First-principles data

Formula, Symmetry, System, measured, Method, Heat of formation [eV atom⁻¹]
Cu₂CdGeTe₄, #121, -, -, DFT-PBEsol, -0.1
Mo₈Zn₅₅S, #225, ISPIN = 1, -, DFT-r2SCAN, 0.0
Y₃P₂Te, #164, -, -, DFT-r2SCAN, -1.8
α-Zr, P63/mmc, no spin, -, DFT-r2SCAN, 0.0
Gd₂HfO₅, #63, -, -, DFT-HSE06, -3.6
UIrGa₅, #123, -, -, DFT-PBEsol, -0.4
CaMg₄Zn₂, #139, -, -, DFT-r2SCAN, 0.0
Sc₈As₄S₃, #12, -, -, DFT-PBEsol, -1.6
Y₄MgS₂, #63, -, -, DFT-r2SCAN, -1.3
Ba₃Er₂O₅Br₂, #139, -, -, DFT-r2SCAN, -3.3
CrSi8As7S8, P1, -, -, r²SCAN+rVV10, -0.3
Ag5Hg, Cmmm, -, -, r²SCAN+rVV10, 0.0
La36TaW5O72, P-1, -, -, DFT-r2SCAN, -3.5
Zr₂TiN₃, #71, -, -, DFT-r2SCAN, -1.9
Ca₂(O₂)F₂, #12, -, -, DFT-r2SCAN, -3.2
SrCa₇Sn₄Se₁₆, #12, -, -, HSEsol, -1.4
Fe₃Ir₁₃, #38, -, -, DFT-r2SCAN, -0.1
RbIn, #166, -, -, r²SCAN+rVV10, -0.2
PdP₂, #15, -, -, DFT-r2SCAN, -0.5
Co₁₃Pd₂, #2, -, -, DFT-r2SCAN, 0.0
BeP₂, #15, -, -, DFT-r2SCAN, -0.4
NaAuPb₂, #63, -, -, DFT-r2SCAN, -0.3
MgZr₅N₆, #12, -, -, DFT-r2SCAN, -1.8
ScMoO₄, #2, ISPIN = 1, -, DFT-HSE06, -2.6
BaAl₂O(BO₃)₂, #155, -, -, r²SCAN+rVV10, -3.1
Ba₂Ti₅O₉, #25, -, -, r²SCAN+U, -3.1
Y₂PbS, #141, -, -, DFT-r2SCAN, -1.4
ilmenite-type ZnGeO3, R-3, -, -, r²SCAN+rVV10, -1.8
BaCu₂O₂, #141, -, -, DFT-HSE06, -1.4
Ta₅₄F, #115, ISPIN = 1, -, DFT-r2SCAN, 0.0
In₇Ga₂₄SiN₃₂, #215, -, -, r²SCANh, -0.5
Cu3SbS3, P212121, -, "Cu3SbS3 (P21/c): formation enthalpy = -219 kJ/mol (powder, 298 K, EMF with a Cu+ solid electrolyte)", r²SCAN+rVV10, -0.3